DFT results

RuTa (P4/mmm, No. 123), starting from the P4/mmm structure; GGA-PBE; calculated band gap Eg 0.0 eV
Cd8S7Se (P3m1); PBE+D3; mh* (harmonic average over directions) 0.393 mₑ
Zr2TaC2N (P3m1, No. 156); PET-OMAD-S (machine-learned potential); E_f -1.2 eV/atom
ZrAg2CaTe4 (Cmm2, No. 35); GGA-PBE; atomic volume 29 Å³ per atom
gamma-silicon nitride (Fd-3m, No. 227), at p = 20 GPa; vdW-DF (remark: doubtful: it includes the strain energy of another functional's geometry); relative enthalpy ΔH vs. the I-43d polymorph -74.82 meV per atom
Mo2P3F3 (Cmmm, No. 65); PET-MAD-S 1.6 (machine-learned potential); atomic volume 20 Å³ per atom
SnBr4 (tin tetrabromide) (P21/c, No. 14); LAK (remark: doubtful); mh* (harmonic average over directions) 1.376 mₑ
zinc-blende boron phosphide; revPBE; atomic volume 12 Å³ per atom; vs lab value: volume = 11.68 Å³/atom (diffraction)
RuBiO3 (R3c, No. 161), at p = 5 GPa; CHGNet 0.3.0 (machine-learned potential); atomic volume 12 Å³ per atom
HfTiSi4 (Amm2), -1.2% biaxial strain in the (010) plane; GGA-PBE; longest Hf bond length in the first coordination shell 2.995 Å; relative change in the (010) interplanar spacing 0.853 %
Ta2YLaO8 (P2, No. 3), under +3% shear between [010] and [100]; HSE06@PBE; calculated minimum direct energy gap 6.092 eV
AlIn4P2Sb3 (Imm2, No. 44), -1% (001) biaxial strain; MACE-MPA-0 (machine-learned potential); strain-induced change in total energy 1.096 meV per atom; mean in-plane stress σ∥ (positive = tensile) -0.578 GPa
GeSiO4 (C2221, No. 20); GGA-PBEsol (remark: without LO-TO splitting); highest Γ-point phonon frequency 1094 1/cm
CdSn5O6 (P4mm); DFT-LDA (remark: doubtful: it includes the strain energy of another functional's geometry); E_f -1.4 eV/atom
Sr6SiN2S (P4/mmm, No. 123); PET-MAD-S 1.6 (machine-learned potential); bulk modulus B0 52 GPa
Ba3Sr2Bi3 (P-4m2); PBE+D3(BJ); E_f -0.7 eV/atom
cubic PbTiO3 (Pm-3m); SevenNet-0 (machine-learned potential); arithmetic mean of the Voigt and Reuss shear moduli 83.92 GPa; VRH-averaged elastic modulus E 216.2 GPa; elastic constant C11 279.8 GPa; elastic constant C12 115.1 GPa; elastic constant C44 85.00 GPa; vs lab value: C11 = 234 GPa (cubic paraelectric, 783 K), C44 = 62 GPa (cubic paraelectric, 783 K); PbTiO3 (P4mm): Young's modulus = 81 GPa (298 K)
GaHf (P-6m2, No. 187), lattice fixed to that of HfZr; GGA-PBEsol; N(E) within ~0.2 eV of EF 1.117 states/eV per atom; average vF 3.745 10⁵ m/s
AlB2-type TaB2 (P6/mmm), at 6 GPa; GGA-PBE; basal-plane ρλ 5.827 10⁻¹⁶ Ω m²; ρ × λ parallel to the c axis 5.578 10⁻¹⁶ Ω m²
2H-gallium arsenide, +2% (10-10) biaxial strain; GGA-PBEsol; atomic volume 23 Å³ per atom; vs lab value: unstrained GaAs (F-43m): volume = 22.59 Å³/atom (diffraction)
TiHfPb2O6 (Pmm2, No. 25); GGA-PBE (remark: doubtful: it includes the strain energy of another functional's geometry); E_f -2.4 eV/atom
zinc-blende SiGe, -0.5% (001) biaxial strain; MACE-MPA-0 (machine-learned potential); minimum optical phonon frequency ω_min at the Γ point (imaginary modes negative) 318.7 1/cm
NbHfO4 (Pmn21, No. 31); GGA-PBE; E_f -2.9 eV/atom
Ho4CoGa12 (Im-3m); GGA-PBE; unit cell dimension a 8.554 Å